First-principles data

Zn3Rb2O4 in C2/c, neutral point defect Zn_{i}, 36-atom cell | hybrid DFT (HSE06) | theoretical largest Eg near the Fermi energy 2.877 eV | theoretical HOMO-LUMO gap 2.877 eV
Al3InAs2Sb2 in P-4m2 | hybrid DFT (HSE06) | theoretical largest Eg near the Fermi energy 1.583 eV | theoretical HOMO-LUMO gap 1.583 eV
ordered Cd0.25Zn0.75Se in P-4m2, point defect Sb_{Zn} (site 1 of 2), 4.17% Sb | hybrid DFT (HSE06) (remark: doubtful) | theoretical largest Eg near the Fermi energy 1.642 eV | M_tot per cell 1 μB [experimental value: Cd0.25Zn0.75Se (alloy, F-43m): band gap = 2.46 eV (film, 15 K, photoluminescence)]
LaCs3I6 in P4_2/m | optB86b-vdW | theoretical largest Eg near the Fermi energy 3.231 eV | theoretical HOMO-LUMO gap 3.231 eV
CdSn3O4 in P21/m, neutral Sn-on-Cd antisite, 32-atom cell | hybrid DFT (HSE06) | theoretical largest Eg near the Fermi energy 0.392 eV | theoretical HOMO-LUMO gap 0.392 eV
Sn2Hf3S2Se8 in P-3m1, neutral point defect V_{S}, 45-atom cell | r²SCAN+D3(BJ) | theoretical largest Eg near the Fermi energy 0.586 eV | theoretical HOMO-LUMO gap 0.586 eV
ZnCd3Se2Te2 in Amm2, neutral point defect Te_{Zn}, 32-atom cell | r²SCAN+D3(BJ) | theoretical largest Eg near the Fermi energy 0.395 eV | theoretical HOMO-LUMO gap 0.395 eV
Al4GaIn3N8 in Pm, neutral point defect In_{i}, 32-atom cell | DFT (r2SCAN) | theoretical largest Eg near the Fermi energy 1.093 eV | theoretical HOMO-LUMO gap 0.000 eV